First-principles data

At the DFT-PBE level, Cd₄Zn₂Se₃Te₃ (Cm) (uniaxially strained by -1.2% along [010]) shows a volume of 31 Å³/atom.
According to optB88-vdW, WTeMo₂O₁₂ (Cm) has a volume of 14 Å³/atom.
According to DFT-PBEsol, PbZn₂SeTe₂ (Imm2) has a volume of 31 Å³/atom.
According to PBE+D3(BJ), InGaSeTe (P3̄m1) has a volume of 29 Å³/atom.
According to DFT-PBEsol, ZrRuCo₅Ge₆ (Cmm2) ((010)-plane biaxial strain: -1.5%) has a volume of 13 Å³/atom.
At the DFT-PBE level, Ta₆Cr₃Co₃C₂ (Imm2) shows a volume of 13 Å³/atom.
According to DFT-PBEsol, TiVO4 (I-4m2) has a volume of 11 Å³/atom.
At the PBE+D3(BJ) level, Mg3Al2N4 (C2/c) (+1.5% uniaxial strain along [001]) shows a volume of 11 Å³/atom.
At the GFN1-xTB (tight binding) level, zinc-blende gallium monophosphide shows a volume of 23 Å³/atom. As measured, it has a volume of 20.24 Å³/atom (diffraction).
At the MACE-MPA-0 (machine-learned potential) level, IrCo (R3̄m) (remark: not the ground state) shows a volume of 13 Å³/atom.
At the MEAM (force field) level, MnFeCoNi₅ (Pmm2) ((001)-plane biaxial strain: +1%) shows a volume of 11 Å³/atom.
At the SevenNet-l3i5 (machine-learned potential) level, Rb2AgSbBr6 (Fm-3m) shows a volume of 36 Å³/atom.